First-principles data

r2SCAN predicts that Sr4ZnBeIr2O12 (space group P-1, triclinic) has an average volume per atom of 11.8 Å³ per atom. r²SCAN+rVV10 gives GaCrSe3 (space group R3m, rhombohedral) (remark: the magnetic order is undecided) a largest atom-resolved magnetic moment of 2.94 μ_B, a saturation magnetic polarisation J_s of 0.31 T and an E(lowest non-FM order) − E(FM) of 0.0 meV per magnetic atom. PBE predicts that CsFeS2 (space group I-42d, tetragonal) has an average volume per atom of 28.8 Å³ per atom. In experiments on CsFeS2 (Immm), the volume is 28.79 Å³/atom (diffraction). r2SCAN predicts that Eu2Pd4Pt2B (space group Imm2, orthorhombic) has a shear modulus of elasticity of 43 GPa and an E of 117 GPa. r²SCAN+U gives Co3Fe6Ga3O16 (space group Pm) an average volume per atom of 10.6 Å³ per atom. r2SCAN predicts that BaNi4Se6 (space group C2/m, monoclinic) has a formation energy of -0.65 eV per atom. r2SCAN gives Ti3VAl2C2 (space group P3m1) a bulk modulus B_0 of 154 GPa. G0W0 with the Wannier-Mott model (from r²SCAN) predicts that NaGaSeS (space group Cc, monoclinic) has a G0W0-BSE energy of the first direct exciton of 3.79 eV. r2SCAN gives TiVNiAl7 (space group I4/mmm) a D_calc of 3.99 g/cm^3, an energy relative to competing phases of 35 meV per atom, a cohesive energy of 4.33 eV per atom and an electronic DOS g(E_F) of 0.52 per eV per atom. r2SCAN predicts that ScZr2Si2 (space group P4/mbm) has a net magnetic moment μ of 0.16 Bohr magnetons per atom. r²SCAN+U fit to orders gives calcite-type FeBO3 (space group R-3c, rhombohedral) a magnon bandwidth from energy mapping of 43 meV, a Weiss temperature θ from a fit to spin-configuration energies of -460 K, a magnon velocity v_m by energy-mapping analysis of 15.9 km s⁻¹ and a mean-field T_N from exchange constants fitted to magnetic orderings of 413 K. r2SCAN predicts that Li11Co2N7 (space group P1) has a formation energy of -0.36 eV per atom. PBE gives PbO2 (space group P321, trigonal) a D_calc of 9.72 g/cm^3, an energy relative to competing phases of 142 meV per atom, a cohesive energy of 3.71 eV per atom and an electronic DOS g(E_F) of 0.12 per eV per atom. Experiment gives PbO2 (P42/mnm) a cohesive energy of 970.7 kJ/mol, or 3.354 eV per atom (298 K). Experiment gives PbO2 (plattnerite, P42/mnm) a density of 9.6 g/cm³. r2SCAN gives Ruddlesden-Popper SrLa2Al2O7 a formation energy of -3.51 eV per atom. the Bethe-Salpeter equation (on r²SCAN's bands) gives LiBePO4 (space group R3) a Bethe-Salpeter binding energy E_b of the first singlet exciton of 1.101 eV, a splitting between the lowest singlet and the lowest bright exciton of 503 meV, a splitting between the lowest singlet and the first non-dark singlet of 0.000 meV, a first bright exciton's total oscillator strength of 0.17 per nm³, a f_osc (first bright exciton, optimal polarization) of 0.5 per nm³ and an E(S_1) − E(T_1) of 152.2 meV. r2SCAN predicts that Rb5I4Br (space group Amm2, orthorhombic) has a calculated band gap of 4.24 eV.